First-principles data

DFT-r2SCAN gives the (112) surface plane of FePd6Au (P4/mmm, no. 123) (remark: on (112), S next to Fe and Pd, H to Pd) a barrier to splitting adsorbed H2S in r2SCAN of 0.05 eV and a transition-state energy for splitting H2S in r2SCAN of -0.712 eV. DFT-r2SCAN gives Li2MnSi4O10 (P-1, no. 2) a largest atomic moment of 4.11 μB, a magnetisation of 0.00 T and a lead of parallel spins over the best other order of -6 meV per magnetic atom. HSE06, as a correction to r2SCAN+rVV10 gives the (010) surface plane of DyMg4O(BO3)3 (Cm, no. 8) (remark: from the mean of two faces 1.0 eV apart; a learned potential puts a cut that couldn't be used 0.33 J/m² lower; the crystal distorts in a learned potential; 4f levels left out) an ionisation energy by HSE06 of 7.92 eV and an electron affinity by HSE06 of 1.94 eV. DFT-r2SCAN gives the (211) surface plane of L21 Pd2ZrIn a work function of 3.93 eV. derived from a search for surface states (r2SCAN+rVV10) gives AgIrS2 (R-3m, no. 166) a share of the crystal's semilocal gap that the face keeps of 78 %. DFT-r2SCAN predicts that the neutral O vacancy in Li3CuO2 (Ibam, no. 72) has a change of the net moment by a vacancy of 0.00 μB. DFT-HSE06 gives cristobalite-type BAsO4 a formation energy of -1.76 eV/atom. DFT-r2SCAN gives WO3 (P21/c, no. 14) an electronic permittivity by r2SCAN of 5.44. Experimentally, WO3 (phase not stated) has an electronic permittivity of 5 (298 K, evaporated film). G0W0@r2SCAN predicts that M'-YTaO4 (P2/c) has a calculated band gap by G0W0 of 6.27 eV. In the lab, it shows an optical gap of 5.1 eV (at an unstated temperature, from absorption and luminescence, on a powder). the study of a defect (r2SCAN, along one configuration coordinate) predicts that substitutional Co on the Si site in MgBeSi2P4 (I-4, no. 82) has a width of the defect's emission band at half its height, at 300 K of 0.24 eV and a defect's Huang-Rhys factor of 4.4. DFT-r2SCAN gives Li2HgHfF8 (I-4, no. 82) a density of 6.49 g/cm³, an energy above competing phases of -5 meV/atom and a cohesive energy of 4.61 eV/atom. DFT (LDA) gives TaMoC (C2/m, no. 12) a bulk modulus of 287 GPa. DFT-r2SCAN predicts that the (012) surface plane of Ta2P4O15 (P21, no. 4) (remark: may be polar) has a surface energy of 0.87 J/m2. DFT-r2SCAN predicts that the (111) surface of DyScTe (P4/nmm) has a work function of 3.02 eV. DFT-r2SCAN gives Ca5Sn3O (I4/mcm, no. 140) a formation energy of -1.25 eV/atom. r2SCANh gives PbZn15Ta8N24 (P1, no. 1) a calculated band gap of 2.32 eV. r2SCAN+rVV10 gives Mn2ZrSe6 (P-3m1, no. 164) an elongation of the equilibrium shape of 1, a flatness of the equilibrium shape of 3.45, a share of the equilibrium shape on its main form of face of 51 %, a mean surface energy of the equilibrium shape of 0.37 J/m², a formation energy of a 5 nm particle of -0.876 eV per atom and a sphericity of the equilibrium shape of 0.73. DFT-r2SCAN predicts that Cs5Au6 (Cmmm, no. 65) has a formation energy of -0.34 eV/atom. r2SCAN+rVV10 gives Li3La4Bi8 (P-4m2, no. 115) a bulk modulus of 48 GPa. DFT-r2SCAN predicts that Sr3Pd7B2 (R-3m, no. 166) has a density of 8.09 g/cm³, an energy above competing phases of 3 meV/atom, a cohesive energy of 4.48 eV/atom and a states at Fermi level of 0.21 per eV per atom. r2SCAN+U+rVV10 gives the (101) surface plane of Cr5(PO4)4 (P-1, no. 2) (remark: may be polar) a surface energy of 0.97 J/m2. r2SCAN+U predicts that PbTi2O6 (C2/m, no. 12) has a net magnetic moment of 0.00 μB/atom. DFT-r2SCAN predicts that Tl2Zr3S6 (C2/m, no. 12) has a formation energy of -1.50 eV/atom. DFT-r2SCAN predicts that the (11-21) surface plane of NbMnGe (P-62m, no. 189) (remark: on the MnGe side of (11−21), with the saddle 0.62 eV below the gas) has a barrier to splitting gaseous H2 in r2SCAN of 0 eV. DFT-r2SCAN predicts that Sr2Rh2Sb (C2/c, no. 15) has a formation energy of -0.68 eV/atom. DFT-r2SCAN predicts that the (100) surface plane of HfMoTc (Imma, no. 74) has a surface energy of 2.83 J/m2. DFT-r2SCAN predicts that the (11-3) surface plane of ZrNi3Si2 (C2/m, no. 12) has an adsorption energy of H by r2SCAN of -0.86 eV, an adsorption energy of S by r2SCAN of -2.441 eV and an adsorption energy of H less that of S by r2SCAN of 1.58 eV. r2SCAN+rVV10 gives AgIn31Te16Se32 (Cm, no. 8) a net magnetic moment of 0.00 μB/atom. DFT-r2SCAN gives Ga2Ti7O6 (C2/m) a bulk modulus of 179 GPa. DD-r2SCANH with spin-orbit coupling predicts that cubic BaSnO3 has an excess of the least direct gap over the band gap by DD-r2SCANH of 0.38 eV. DFT-r2SCAN predicts that the (110) surface of BaCaGdNbO6 (P222) has a surface energy of 1.10 J/m2. DFT-r2SCAN gives the (312) surface of Hf4NiIr (I422) a surface energy of 2.05 J/m2.